Computed values

Crystal	Symmetry	System	Functional	Remark	Calculated VBM–CBM gap [eV]	expt.
HfZrO	P3m1	-	HISS+SOC	-	0.00	-
La4N2O	-	(11-20) film, about 9 Å thick (on the ordered crystal's own axes), with Gd for the outermost La	HSEsol	-	0.00	-
α-UO₃	P3̄m1	(101̄0) facet, 9.8 Å thick	N12-SX	doubtful: the step to a band edge, which was taken from another method's bands, may not hold here	3.51	UO3 (P-3m1): band gap 2.26 eV (film, UV-vis spectroscopy)
Ti₃NbAl₆Pt₆	Pmm2	-	PBEsol	-	0.00	-
LaIrSbO₆	P312	-	HSE06	doubtful	0.67	-
Au5Zn4Al	P4/mmm	(110) surface, 6.7 Å film	r2SCAN	-	0.00	-
Co₅NiAl₆	P2/m	(100) facet, 6.0 Å thick	HSE06	-	0.00	-
LiCrGe2O6	C2/c	(001) surface, 10.2 Å film	HISS	-	3.88	-
P	P-3m1	-	r2SCAN+D3(BJ)	doubtful: it relaxed to a cell whose proportions differ from the given one's by over 8%	0.22	P (black phosphorus (orthorhombic), Cmce): band gap 0.33 eV (4.4 K, scanning tunneling spectroscopy)
Pt₃PdNi₄	P4mm	(110) facet, 5.7 Å thick	HSE06	-	0.00	-
Sc₄RhInGa₂	R3̄m	(101̄0) facet, 5.5 Å thick	HSE12s	-	0.00	-
YTiPd₆	Pmm2	-	HSE12s	-	0.00	-
ordered PbS₀.₂₅Se₀.₂₅Te₀.₅	Cm	(010) facet, 4.4 Å thick	HSE06	-	1.76	-
FrSnAs	P6₃mc	-	HISS+SOC	-	0.45	-
ordered BaS₀.₂Se₀.₈	Immm	(100) facet, 4.6 Å thick	r2SCAN	-	2.92	-
A15 Nb₃Sn	-	-	r2SCAN+rVV10	-	0.00	band gap 0 eV (A15, a metal, no gap)